| compound | space group | system | method | remark | result | lab value |
|---|---|---|---|---|---|---|
| tetragonal BaCdSbF | P4/nmm, No. 129 | - | r²SCAN with spin-orbit coupling | - | inversion energy by r2SCAN (negative if inverted) 0.71 eV | - |
| monoclinic NaH2S(SeH) | P21, No. 4 | - | rev-vdW-DF2 | - | net magnetic moment 0.00 μB/atom | - |
| hexagonal Ba7NiGe | P-6m2, No. 187 | - | r2SCAN meta-GGA | - | net magnetic moment 0.15 μB/atom | - |
| trigonal YCuS2 | P3m1, No. 156 | - | DD-r²SCANH with spin-orbit coupling | - | excess of the least direct gap over the band gap by DD-r2SCANH 0.71 eV | - |
| cubic Y3Sc2Ga3O12 | Ia-3d, No. 230 | - | HSE06 hybrid DFT | - | computed least direct gap 5.51 eV | - |
| cubic NaPa3O8 | Pm-3m, No. 221 | - | r²SCAN+rVV10 | - | volume 12.7 Å³/atom | - |
| triclinic NbSe2Br2 | P-1, No. 2 | - | r²SCAN+rVV10 | - | net magnetic moment 0.00 μB/atom | - |
| 2H-LiNbSe2 | P63/mmc, No. 194 | - | HSE06 hybrid DFT | - | computed least direct gap 1.67 eV | - |
| NaMgF3 | Cmcm | - | r2SCAN meta-GGA | - | volume 10.9 Å³/atom | NaMgF3 (Pnma): volume 11.18 Å³/atom (293 K, diffraction) |
| Mo2ReTc | Ama2 | - | r2SCAN meta-GGA | - | density 13.00 g/cm³; cohesive energy 6.23 eV/atom; states at Fermi level 0.954 per eV per atom | - |
| cubic Ta3Sb | Pm-3n, No. 223 | - | r²SCAN+rVV10 | - | volume 18.1 Å³/atom | volume 18.24 Å³/atom (diffraction) |
| Tm2Zn17 | R-3m | - | r2SCAN meta-GGA | - | bulk modulus 98 GPa | - |
| monoclinic In4S5 | Pm, No. 6 | element: In | PBEsol, harmonic | - | frequency of the lowest optical phonon at the zone's centre by PBEsol (negative if imaginary) 44 cm⁻¹; highest phonon at Γ without the LO shift by PBEsol 351 cm⁻¹; lowest phonon among the waves that double the cell (negative if imaginary) by PBEsol -6 cm⁻¹; top of the phonon spectrum by PBEsol 364 cm⁻¹ | - |
| CuW3O9 | P4/mmm | - | r2SCAN meta-GGA | the magnetic order is undecided | net magnetic moment 0.03 μB/atom | - |
| orthorhombic RbHgAuSe2 | Cmme, No. 67 | - | r²SCAN+rVV10 | - | mean electron effective mass 0.38 m_e | - |
| monoclinic Ca3WO6 | P21/c, No. 14 | - | r2SCAN meta-GGA | - | net magnetic moment 0.00 μB/atom | - |
| orthorhombic Lu2Cd3Sn3 | Fmmm, No. 69 | wavelength: 633, thickness: 10 | r2SCAN meta-GGA | - | mean absorption of a small sphere in water from 400 to 700 nm 13.9 μm² per μm³; mean absorption of a small sphere in water from 700 to 1350 nm 3.3 μm² per μm³; mean ε2 of the transitions between bands from 800 to 2500 nm 48.7 | - |
| rhombohedral KCaI3 | R-3c, No. 167 | - | r²SCAN+rVV10 | - | volume 42.5 Å³/atom | - |
| tetragonal LaSbS | I4/mmm, No. 139 | - | DFT (PBEsol) | - | volume 25.5 Å³/atom | - |
| rhombohedral Rh3InPbS2 | R-3m, No. 166 | - | isotropic Eliashberg theory in PBEsol | - | superconducting temperature by isotropic Eliashberg theory 0.0 K | - |
| K2TiO3 | Pna21 | - | HSE06 hybrid DFT | - | computed least direct gap 5.69 eV | - |
| rhombohedral TlScTe2 | R-3m, No. 166 | - | r²SCAN+rVV10 | - | formation energy -1.08 eV/atom | - |
| orthorhombic NaYZnSe3 | Cmcm, No. 63 | - | r²SCAN+rVV10 | - | formation energy -1.53 eV/atom | - |
| C15 CaPt2 | Fd-3m, No. 227 | - | r2SCAN meta-GGA | - | density 12.76 g/cm³; cohesive energy 5.51 eV/atom; states at Fermi level 0.68 per eV per atom | - |